Calculated properties

Compound; Space group; Case; Functional; Remark; Result; experiment
tetragonal SrC2; -; -1.5% biaxial strain in the (001) plane; LAK; -; atomic volume 18.8 A^3/atom; unstrained SrC2 (I4/mmm): volume = 19.09 Å³/atom (diffraction)
triclinic Ti2Sr2Ba2Te7Se; P1; -; DFT-PBEsol; -; longest Te–X distance (X = first-shell neighbor) 2.597 Å; -
MgCd5Zn4Sn2; I4/mmm; -; HISS; -; calculated E_gap 0.00 eV; -
cubic InRu2Ta; Fm-3m; -; DFT (LDA); -; "density of states N(E) averaged over approximately EF ± 0.2 eV 0.167 states/eV per atom; ⟨vF⟩ 2.975 10⁵ m/s"; -
cubic BiScBa2O6; Fm-3m; -; DFT-PBEsol; -; "lowest zone-center optical phonon frequency (negative if imaginary) -61.43 cm⁻¹; ε∞ (isotropic average) 5.147; directionally averaged long-wavelength refractive index 2.269; Δn (ne − no) 0.000"; -
tetragonal Sn3Mg; I4/mmm; -; DFT-PBEsol; doubtful; "density of states N(E) averaged over approximately EF ± 0.2 eV 0.526 states/eV per atom; ⟨vF⟩ 9.877 10⁵ m/s"; -
AgCuSn; Imm2; -; OFR2; -; "density of states N(E) averaged over approximately EF ± 0.2 eV 0.307 states/eV per atom; ⟨vF⟩ 10.01 10⁵ m/s"; -
Rb2PdH2; I4/mmm; -; PET-OMat-S (machine-learned potential); -; atomic volume 24.5 A^3/atom; -
Rb2PdF5; P4/mmm; +1.2% biaxial strain in the (100) plane; DFT-r2SCAN; -; "length of lattice vector c 4.271 Å; mass per unit volume 3.934 g cm⁻³; average nearest-neighbor distance ⟨dNN⟩ 2.247 Å; shortest center-to-vertex distance in the Rb coordination polyhedron 3.007 Å; longest Rb–X distance (X = first-shell neighbor) 3.060 Å; strain perpendicular to the (100) plane -0.558 %"; -
orthorhombic Sn2PbSe3; Immm; -; DFT-PBEsol; without LO-TO splitting; top zone-centre optical mode 135 cm⁻¹; -
tetragonal InAgHf2; P4/mmm; -; PET-OMat-S (machine-learned potential); -; lowest zone-center optical phonon frequency (negative if imaginary) 78.51 cm⁻¹; -
Ga3AlSbAs3; Pmm2; -; MACE-MPA-0 (machine-learned potential); -; lowest zone-center optical phonon frequency (negative if imaginary) 56.98 cm⁻¹; -
cubic CuLa2Si; Fm-3m; -; MACE-MPA-0 (machine-learned potential); -; "arithmetic mean of the Voigt and Reuss shear moduli 16.59 GPa; Young's modulus (Voigt–Reuss–Hill average) 45.27 GPa; elastic constant C11 73.57 GPa; elastic constant C12 46.88 GPa; elastic constant C44 19.18 GPa; Poisson's ratio νH in the Hill approximation 0.365"; -
tetragonal ZnCd2MgTe4; I-4; -; PET-MAD-S 1.6 (machine-learned potential); -; "elastic constant C44 21.73 GPa; Poisson's ratio νH in the Hill approximation 0.325; longitudinal wave velocity of the polycrystalline aggregate 3.421 km s⁻¹; polycrystalline shear wave velocity 1.740 km s⁻¹; θD from the mean sound velocity 181.0 K"; -
trigonal SnSiGe2; P3m1; +4.5% uniaxial strain along [1-100]; DFT-r2SCAN; without LO-TO splitting; top zone-centre optical mode 383 cm⁻¹; -
ZnHgTe2; P-4m2; -; DFT-r2SCAN; -; "lowest zone-center optical phonon frequency (negative if imaginary) 29.43 cm⁻¹; κl,avg (300 K) 1.843 W m-1 K-1; phonon thermal conductivity along the c-axis at 300 K 1.432 W m-1 K-1; average lattice thermal conductivity of the isotopically pure crystal at 300 K 1.859 W m-1 K-1"; -